NaCl-type yttrium monosulphide by PBEsol => elastic constant C33 259 GPa, elastic constant C44 23.8 GPa, elastic constant C66 23.8 GPa [expt.: C44 30 GPa]
B6 Ba2 H4 O13 (P2$_{1}$, no. 4) by MS2 => lattice constant a 6.840 Å, lattice constant b 8.711 Å, lattice constant c 8.493 Å, cell angle β 100.72 degrees
potassium lead chloride (KPb$_{2}$Cl$_{5}$) (P2$_{1}$/c, no. 14) by BEEF-vdW => elastic constant C33 34.4 GPa, elastic constant C44 10.3 GPa, elastic constant C66 11.0 GPa
As1 Ce1 Rh1 (Pnma, no. 62) by vdW-DF-cx => formation energy -1.12 eV per atom
cubic gallium(III) antimonide by r2SCANh => Debye temperature 278 K [expt.: Debye temperature 266 K (referred to 0 K)]
Rb2AgVS4 (Fddd) by HSE06+D3 => calculated least direct gap 2.53 eV
M-type hexaferrite BaM by PBE => lattice constant a 5.874 Å, lattice constant c 23.253 Å [expt.: a = 5.89 Å (hexagonal, 298 K)]
O20 P5 Rb3 Ti3 (Pca2$_{1}$, no. 29) by rVV10 => volume 14.1 Å³ per atom
pyrochlore yttrium dititanate by rev-vdW-DF2 (remark: without LO-TO splitting) => highest zone-center phonon frequency 764 cm⁻¹
gadolinium orthoaluminate perovskite by r2SCAN+D4, with HSE06's ε∞ => static dielectric constant 18.8 [expt.: static permittivity 14.7 (orthorhombic perovskite, ceramic, 298 K, microwave (X-band), sintered up to 97% dense, post-resonator method)]
Hg3 Te4 Tl2 (C2/c, no. 15) by PBEsol => lattice constant a 12.609 Å, lattice constant b 7.433 Å, lattice constant c 13.594 Å, cell angle β 118.34 degrees
spinel MnV$_{2}$O$_{4}$ by r2SCAN0 => spin moment of Mn 4.08 μB, spin moment of V 1.58 μB [expt.: ordered moment 4.2 μB (for Mn, roughly, at 5 K, by neutron diffraction, on a powder), ordered moment 1.3 μB (for V, roughly, at 5 K, by neutron diffraction, on a powder)]